Simulation summary

CGe4SiSn2 [Fmm2, #42], +2.4% [001] uniaxial strain, lateral dimensions fixed by PBEsol (remark: without LO-TO splitting) => maximum zone-center phonon frequency (no LO-TO splitting) 531 1/cm
Cd2S2Se3Zn3 [R3m, #160], under biaxial strain of -2% in the (11-20) plane by HSE06 (remark: without LO-TO splitting) => maximum zone-center phonon frequency (no LO-TO splitting) 333 1/cm
Nb3Rh [Fm-3m, #225] by PBEsol => E_f -0.22 eV per atom
Br4ClCs2ITi [I4mm, #107] by r²SCAN+D3(BJ)-ATM (remark: doubtful) => electron effective mass m* 2.46 m0
HfLi2Zr [P4mm, #99] by rev-vdW-DF2 => volume per atom 21.5 Å³ per atom
CoGe4Hf2TiV4 [Amm2, #38], external pressure of 10 GPa by r²SCAN => volume per atom 14.6 Å³ per atom
PbGeTe3 [P-31m] by r²SCAN+rVV10 => density of states N(E) averaged over approximately E_F ± 0.4 eV 0.466 states/eV per atom, max. Γ phonon freq. (computed cell) 262.2 1/cm
La3P2Se [C2/m] by SevenNet-0 (machine-learned potential) => max. Γ phonon freq. (computed cell) 261.4 1/cm
CuInTiZn [F-43m, #216] by BEEF-vdW => volume per atom 16.5 Å³ per atom
LaNa2S3ScSe [Pm, #6] by PBEsol => lowest zone-center optical phonon frequency (negative if imaginary) 65.82 1/cm, ε_∞ (isotropic average) 6.062, long-wavelength refractive index n_∞ averaged over polarisation directions 2.462
Ag4Br5Li [I4/m, #87] by HSE06 => calculated direct gap E_g,dir 3.267 eV
Al2PtRh [I4/mmm, #139] by RPA@r²SCAN => E_f -1.04 eV per atom
Sr2PbO4-type Cd2O4Sn, under biaxial strain of -2.4% in the (100) plane by MACE-MPA-0 (machine-learned potential) => lowest zone-center optical phonon frequency (negative if imaginary) 72.34 1/cm
MgZn2S3 [P3m1], on the lattice of MgZn2Se3 by HSE06 => calculated direct gap E_g,dir 2.873 eV
Br5CdClRbY [P1, #1], under uniaxial strain of +1% in the [001] direction by DD-PBE0 => calculated direct gap E_g,dir 6.189 eV
HgSTe3Zn3 [R3m, #160] by PBEsol => second-order elastic constant C44 18.56 GPa, Voigt-Reuss-Hill Poisson ratio ν_VRH 0.325, longitudinal acoustic velocity (polycrystalline average) 3.532 km/s, aggregate shear-wave velocity V_S 1.799 km/s, Debye temperature (elastic) 199.6 K
CaO2 [Immm, #71], under biaxial strain of -0.75% in the (100) plane by SCAN => energy relative to the unstrained structure 1.141 meV atom⁻¹, average in-plane stress (σ_xx + σ_yy)/2 (tensile > 0) -1.399 GPa
KVCl6 [F-43m] by HSE12 => calculated band gap 2.38 eV
alpha-Sn, under biaxial strain of +2.4% in the (001) plane by r²SCAN+rVV10 => density of states N(E) averaged over approximately E_F ± 0.2 eV 0.044 states/eV per atom, energy relative to the unstrained structure 7.850 meV atom⁻¹, average in-plane stress (σ_xx + σ_yy)/2 (tensile > 0) 1.504 GPa
WC-type CMo, +3% biaxial strain in (10-10), no Poisson relaxation by MS2 => density of states N(E) averaged over approximately E_F ± 0.2 eV 0.215 states/eV per atom, average v_F 5.190 10⁵ m/s, energy relative to the unstrained structure 49.75 meV atom⁻¹, average in-plane stress (σ_xx + σ_yy)/2 (tensile > 0) 24.32 GPa
InPdZr2 [P4/mmm, #123] by PBEsol (remark: without LO-TO splitting) => maximum zone-center phonon frequency (no LO-TO splitting) 175 1/cm
CuNiRhZr [Pmmm, #47], under uniaxial strain of +4.5% in the [001] direction by SG4 => density of states N(E) averaged over approximately E_F ± 0.2 eV 0.201 states/eV per atom, average v_F 3.940 10⁵ m/s, energy relative to the unstrained structure 15.18 meV atom⁻¹, σ_uniaxial (tensile > 0) 8.208 GPa
Cu2I4Ni [I-42m, #121] by PBEsol+DMFT => calculated band gap 0.00 eV
AuRuSnZn [F-43m, #216] by HSE06 (remark: doubtful: differences from other cells or methods may come from unequal k-meshes, smearings or other settings; without LO-TO splitting) => maximum zone-center phonon frequency (no LO-TO splitting) 163 1/cm
ScZrSi2Bi2 [P4mm] by PBEsol => lowest zone-center optical phonon frequency (negative if imaginary) 78.92 1/cm
CdSe3TeZn3 [P3m1, #156] by HISS => calculated band gap 1.08 eV
LaAlPAs [R3m] by LDA (remark: doubtful: it includes the strain energy of another functional's geometry) => E_f -0.61 eV per atom
Co8Sn [I4/mmm, #139] by AM05 => magnetic moment 1.30 Bohr magnetons per atom
As3Ga2In2P [R3m, #160], under biaxial strain of +1% in the (10-10) plane by r²SCAN => energy relative to the unstrained structure 2.056 meV atom⁻¹, average in-plane stress (σ_xx + σ_yy)/2 (tensile > 0) 1.303 GPa
beta-O3Te, under biaxial strain of +1.2% in the (0001) plane by LAK => volume per atom 11.8 Å³ per atom; vs measured: unstrained O3Te (R-3c): volume = 11.35 Å³/atom (diffraction)
PdV8 [I4/mmm, #139] by r²SCAN+SOC => volume per atom 13.4 Å³ per atom
Al4FeMn3 [P4/mmm, #123] by PBEsol => magnetic moment 0.75 Bohr magnetons per atom